crystal  space group  case  theory  remark  result  experiment
ThCr2Si2-type BaPd2As2  I4/mmm, tetragonal  at 4.5 GPa  hybrid DFT (HSE06)  -  density of states within about 0.2 eV of the Fermi level 0.340 states/eV per atom  -
Co4Pt3Ni  Immm, orthorhombic  -  DFT (r2SCAN)  -  magnetic moment 1.21 μB per atom  -
Sr2RhFeGe2  P-4m2, tetragonal  -  SevenNet-0 (machine-learned potential)  without LO-TO splitting  highest zone-center phonon 241 cm⁻¹  -
YCu2Si  Cmcm, orthorhombic  -  vdW-DF3-opt2  -  volume 16.0 Å³ per atom  -
BaZnSb2  P4/nmm, tetragonal  -  MS-B86bl  doubtful: it includes the strain energy of another functional's geometry  formation energy -0.63 eV per atom  -
Hf2Se  P63/mmc, hexagonal  -  DFT-PBEsol  -  formation energy -0.86 eV per atom  -
TiSn3S7Se  R3m, rhombohedral  +2% uniaxial strain along [0001], other dimensions held  DFT (r2SCAN)  -  electron effective mass 0.58 electron masses  -
Ti3Sn  Cmcm  -4.5% biaxial strain in the (001) plane  DFT (r2SCAN)  -  longest distance from Ti to its first shell of neighbours 2.975 Å; strain normal to the (001) plane 2.901 %  -
ordered LaP0.8Sb0.2  C2/m, monoclinic  -  PET-OMat-S (machine-learned potential)  without LO-TO splitting  highest zone-center phonon 249 cm⁻¹  -
C6H10BrNO2  P-1, triclinic  -  vdW-DF2  -  theoretical band gap 4.49 eV  -
Zr3Ru4Ge4  Immm  -  PET-OMAD-S (machine-learned potential)  -  volume 16.2 Å³ per atom  -
NbW2AgAl5  C2, monoclinic  -0.5% biaxial strain in the (100) plane  WC  -  theoretical band gap 0.00 eV  -
WTa2Al8  C2/m, monoclinic  -  DFT (r2SCAN)  -  volume 15.5 Å³ per atom  -
N  C2/m, monoclinic  at 1 GPa  PBEsol+D3(BJ)  -  electron effective mass 1.95 electron masses  -
rhombohedral BN  -  at 3 GPa  DFT (LDA)  -  electron effective mass 0.47 electron masses  -
Sr2WTiO6  C2/m, monoclinic  -0.8% uniaxial strain along [100]  PBEsol+DMFT  -  largest lasting moment of a d shell in the paramagnet 0.081 μB; largest instantaneous moment of a d shell 1.304 μB; mass enhancement of the quasiparticles 1.061  -
Ag5Sn2  P-1  -  r²SCAN-L  doubtful: it includes the strain energy of another functional's geometry  formation energy 0.07 eV per atom  -
Cu2CrGeSe4  I-42m  -  DFT-PBEsol  -  density of states within about 0.2 eV of the Fermi level 0.479 states/eV per atom; spin polarisation near the Fermi level 70.39 %; largest spin moment on one atom 3.417 μB  -
SrCu2SiS4  P-42c  at 6 GPa  DFT-PBEsol  -  hole mass (harmonic mean over directions) 1.185 m_e  -
rock salt CaS  Fm-3m, cubic  -  AM05  -  electron effective mass 0.41 electron masses  -
C6H8N2O2  P21/c, monoclinic  +1.2% biaxial strain in the (001) plane  rVV10  -  volume 8.6 Å³ per atom  unstrained C6H8N2O2 (P21/c): volume = 8.64 Å³/atom (173 K, diffraction)
CFN  P4/nmm, tetragonal  -  PET-MAD-S 1.6+D3(BJ) (machine-learned potential)  -  elastic constant C11 11.04 GPa; elastic constant C12 7.53 GPa; elastic constant C13 -1.10 GPa; elastic constant C33 24.14 GPa; elastic constant C44 -0.66 GPa  -
Se  R-3m, rhombohedral  at 4 GPa  r²SCAN+D3(BJ)  -  lattice constant a 3.305 Å; lattice constant c 14.80 Å; density 5.621 g/cm³; mean distance to the nearest neighbour 2.149 Å; shortest distance from Se to its first shell of neighbours 2.149 Å; longest distance from Se to its first shell of neighbours 2.149 Å  Se (phase not stated) at ambient pressure: density = 4.79 g/cm³ (given as specific gravity)
chalcopyrite CuGaTe2  -  +0.5% uniaxial strain along [110]  hybrid DFT (HSE06)  -  volume 27.7 Å³ per atom  -
MoMnFeAl  F-43m, cubic  -  vdW-DF-C09  -  volume 12.3 Å³ per atom  -
Ca2WSeO8  P2/c, monoclinic  +0.75% uniaxial strain along [100]  PET-OMAD-S+D3(BJ) (machine-learned potential)  -  volume 12.3 Å³ per atom  -
Mn2FeNi9  P-3m1  -  r²SCAN+rVV10  -  formation energy -0.20 eV per atom  -
PdTe5  C2/m, monoclinic  -1% biaxial strain in the (001) plane  DFT-PBEsol  doubtful: it relaxed to a cell whose proportions differ from the given one's by over 8%  volume 27.2 Å³ per atom  -
NiAg5  Cmmm, orthorhombic  -  PBEsol+DMFT  -  largest lasting moment of a d shell in the paramagnet 0.446 μB; largest instantaneous moment of a d shell 0.992 μB; mass enhancement of the quasiparticles 2.006  -
MoReS4  P21/m, monoclinic  at 8 GPa  r²SCAN+D3(BJ)  -  lattice constant a 5.600 Å; lattice constant b 3.114 Å; lattice constant c 11.27 Å; density 6.999 g/cm³; mean distance to the nearest neighbour 2.363 Å; shortest distance from S to its first shell of neighbours 2.323 Å  -
ZrPd2O6  P-31m  -  RPA@r²SCAN  -  formation energy -1.42 eV per atom  -
MnTaSe3  P21/m, monoclinic  at 1 GPa  rVV10  -  longest distance from Mn to its first shell of neighbours 3.030 Å; change in volume -2.470 %  -